DFT results

With PBE, we obtain for AgCuO (space group Cmme) (-1% uniaxial strain along [001]) a calculated direct gap E<sub>g</sub>,dir of 0.364 eV.
With PBEsol, we obtain for PbSnTe2 (space group Pmma) (-0.5% biaxial strain in the (001) plane) a mean atomic volume of 32.5 A^3/atom.
Calculations on hexagonal zinc sulfide (started as wurtzite) with PET-OMat-S+D3(BJ) (machine-learned potential) yield a ΔE<sub>f</sub> of -0.87 eV/atom. In the lab, ZnS (F-43m) shows a formation enthalpy of -206 kJ/mol, or -1.07 eV/atom (298 K, thermochemical tables).
With PBE, we obtain for Sr2HfZrO6 (space group Pmm2) (remark: doubtful: it includes the strain energy of another functional's geometry) a ΔE<sub>f</sub> of -3.33 eV/atom.
Calculations on ordered Hf<sub>1.5</sub>Zr<sub>1.5</sub>AlN (space group Amm2) with PBEsol yield a mean atomic volume of 16.7 A^3/atom.
Calculations on Ge<sub>2</sub>SiN<sub>4</sub> (space group P2<sub>1</sub>/m) (-1.5% biaxial strain in the (001) plane) with PBEsol yield a longest N bond length in the first coordination shell of 1.846 angstrom and a strain component in the direction normal to (001) of 1.157 %.
With PBEsol, we obtain for FeSi-type osmium monosilicide (remark: without LO-TO splitting) an ω<sub>max</sub>(Γ) of 477 cm-1.
Calculations on GeSb<sub>2</sub>SeTe<sub>3</sub> (space group R3m) (-0.75% uniaxial strain along [11-20]) with rev-vdW-DF2 yield a cell length a of 4.223 angstrom, a c of 40.55 angstrom, a density of 6.219 g/cm3, an average nearest-neighbour interatomic distance of 2.931 angstrom, a minimum distance from Se to its nearest neighbors of 2.863 angstrom and a longest Se bond length in the first coordination shell of 3.130 angstrom.
With PBEsol, we obtain for Sr<sub>2</sub>TiSnO<sub>6</sub> (space group P4/mmm) (at 9 GPa) (remark: without LO-TO splitting) an ω<sub>max</sub>(Γ) of 859 cm-1.
With PBEsol, we obtain for FeCoPdNi (space group Pmmm) a mean atomic volume of 11.8 A^3/atom.
Calculations on HfGeSi<sub>4</sub>N<sub>8</sub> (space group Pm) with PBEsol yield a cell length a of 7.803 angstrom, a length of lattice vector b of 3.015 angstrom, a c of 7.827 angstrom, a density of 4.822 g/cm3, an average nearest-neighbour interatomic distance of 1.761 angstrom and an angle β between the conventional lattice vectors a and c of 117.2 degrees.
Calculations on Ti<sub>3</sub>Co<sub>3</sub>GeSi<sub>2</sub> (space group P-62m) (+0.8% biaxial strain in the (0001) plane) with MACE-MPA-0 (machine-learned potential) yield a strain energy of 0.878 meV per atom and a mean in-plane stress (negative in compression) of 1.296 GPa.
Calculations on Tb2Fe3GaSn4 (space group Cmc21) with PBE yield a mean atomic volume of 20.2 A^3/atom.
Calculations on Ta<sub>2</sub>TiVC<sub>4</sub> (space group C2/m) with PET-OMAD-S (machine-learned potential) (remark: without LO-TO splitting) yield an ω<sub>max</sub>(Γ) of 710 cm-1.
Calculations on NbPtS4 (space group P2/m) (at 1 GPa) with r2SCAN+rVV10 yield a N(E) within ~0.2 eV of E<sub>F</sub> of 0.599 states/eV per atom.
Calculations on Mg<sub>3</sub>CuS<sub>4</sub> (space group P-6m2) with SevenNet-l3i5 (machine-learned potential) yield an elastic stiffness c44 of 23.19 GPa.
With rev-vdW-DF2, we obtain for MnFeP<sub>2</sub>S<sub>6</sub> (space group C2) a magnetization M of 0.78 Bohr magnetons per atom.
Calculations on Cu<sub>6</sub>SeS<sub>5</sub> (space group P3m1) (+4.5% shear strain between [0001] and [1-100]) with PBE yield a N(E) within ~0.4 eV of E<sub>F</sub> of 0.320 states/eV per atom.
Calculations on SrSc<sub>2</sub>TiO<sub>6</sub> (space group Imm2) with PBEsol yield a bulk modulus of 132 GPa.
Calculations on Ti<sub>2</sub>PtNiSi<sub>4</sub> (space group Pm) (-0.5% biaxial strain in the (010) plane) with PBE yield a longest Si bond length in the first coordination shell of 2.983 angstrom and a strain component in the direction normal to (010) of 0.819 %.
Calculations on antifluorite potassium selenide (+3% biaxial strain in the (001) plane) with PBEsol yield an electron effective mass of 0.32 m_e.
Calculations on MnFeNi<sub>4</sub>Pt<sub>2</sub> (space group P-4m2) with r2SCAN yield a magnetization M of 1.34 Bohr magnetons per atom.
With PBE, we obtain for Ti<sub>2</sub>Nb<sub>3</sub>Mo<sub>3</sub> (space group Pmm2) (+1.2% biaxial strain in the (010) plane) a mean atomic volume of 16.9 A^3/atom.
Calculations on LiBaAs (space group P-6m2) (+2.4% biaxial strain in the (0001) plane) with PBE yield a mean atomic volume of 28.7 A^3/atom.